Calculated properties

[mBJ] trigonal ordered Ga0.5Al0.5As in P3m1: calculated electronic band gap = 1.6 eV
[DFT (PBEsol)] triclinic Mg2Cd3In3 in P1: calculated electronic band gap = 0.0 eV
[r²SCAN+SOC] tetragonal Th4As3PTe4 in I-42m: calculated electronic band gap = 0.0 eV
[PBE+D3(BJ)] rhombohedral ordered InSe0.5S0.5 in R3m, isolated sheet, 4 layers: calculated electronic band gap = 0.7 eV
[DFT (PBEsol)] In2GaAsP2 in Cc: calculated electronic band gap = 0.5 eV
[RPBE] D019 MoCo3: calculated electronic band gap = 0.0 eV
[PBE+D3(BJ)] trigonal InGaAlAs3 in P3m1, (11-20) surface, 4.1 Å film: calculated electronic band gap = 1.7 eV
[DFT-LDA] tetragonal TaNbWC3 in I4mm, (1 1 0) surface, 6.6 Å film: calculated electronic band gap = 0.0 eV
[HSE06@PBE] monoclinic ordered Mg0.8Zn0.1Cd0.1O in C2/m: calculated electronic band gap = 4.3 eV
[optB88-vdW] orthorhombic ordered W0.5Mo0.5Se2 in Pmmn: calculated electronic band gap = 0.8 eV [measured: W0.5Mo0.5Se2 (monolayer, P63/mmc): optical gap = 1.65 eV (monolayer, 12 K, photoluminescence)]
[hybrid DFT (HSE06)] monoclinic InGa2P3 in Cm: calculated electronic band gap = 2.0 eV
[GLLB-SC] Li3Cl2I in I4/mmm, (110) surface, 11.0 Å film: calculated electronic band gap = 8.5 eV